{"formula": "hexagonal germanium(IV) oxide", "case": "(0001) face, 7.7 Å film", "xc": "HSE06 hybrid DFT", "electron affinity (EA) [eV]": 5.33}
{"formula": "indium gallium nitride (InGaN2)", "sg": "I-42d", "case": "(110) face, 5.1 Å film", "xc": "HSE06@PBE", "electron affinity (EA) [eV]": 4.57}
{"formula": "InGaAsP", "sg": "Pmc21", "case": "(010) face, 21.5 Å film", "xc": "AM05", "electron affinity (EA) [eV]": 4.06}
{"formula": "InS (indium(II) sulfide)", "case": "isolated sheet", "xc": "r2SCAN meta-GGA", "electron affinity (EA) [eV]": 4.52}
{"formula": "Hf2ZrSeS5", "case": "neutral Hf_Zr center in a sheet, 36-atom cell", "xc": "DFT (PBE)", "electron affinity (EA) [eV]": 5.31}
{"formula": "SrBiS2F", "sg": "P4/nmm", "case": "sheet, 2 layers", "xc": "HSE06@PBE", "remark": "doubtful: the k-points may have missed a band edge, or a crossing of bands", "electron affinity (EA) [eV]": 4.29}
{"formula": "Sb4Se3Te3", "sg": "Cm", "case": "isolated sheet, 3 layers", "xc": "DFT-LDA", "remark": "doubtful", "electron affinity (EA) [eV]": 4.66}
{"formula": "PNbS4", "sg": "I-4", "case": "(100) face, 11.3 Å film", "xc": "DFT (PBEsol)", "remark": "doubtful: the cells may differ in a second way, such as a distortion that only some of them made, so their differences needn't come from the stated change", "electron affinity (EA) [eV]": 5.38}
{"formula": "indium gallium arsenide (InGaAs2)", "case": "thin (100)-oriented layer, about 12 Å thick ({11-20} on the underlying hexagonal axes)", "xc": "r2SCAN meta-GGA", "electron affinity (EA) [eV]": 3.93}
{"formula": "Sn2SeTe", "sg": "C2/m", "case": "isolated sheet, 1 layer", "xc": "HSE06@PBE", "electron affinity (EA) [eV]": 3.31}
{"formula": "WMo3S8", "sg": "Cm", "case": "sheet, 1 layer", "xc": "r2SCAN+D3(BJ)", "electron affinity (EA) [eV]": 4.26}
{"formula": "rhombohedral GeSe", "sg": "R3m", "case": "sheet, 1 layer", "xc": "DFT-LDA", "remark": "doubtful", "electron affinity (EA) [eV]": 3.79, "experiment": "GeSe (Pnma): electron affinity = 4.27 eV (ionisation energy less the band gap)"}